According to PBEsol on HSE06 bands+SOC, 2H-carborundum (+1.2% uniaxial strain along [1-100]) (remark: doubtful) has an electron mobility at 300 K (along the stress) of 1369 cm²/(V s) and a hole mobility at 300 K (along the stress) of 109.3 cm²/(V s). In experiments on unstrained SiC (6-layer polytype, P63mc), the hole mobility is 90 cm²/(V s) (300 K, handbook's upper value for pure samples). In experiments on unstrained SiC (α), the electron mobility is 400 cm²/(V s) (300 K, pure material, phonon-limited).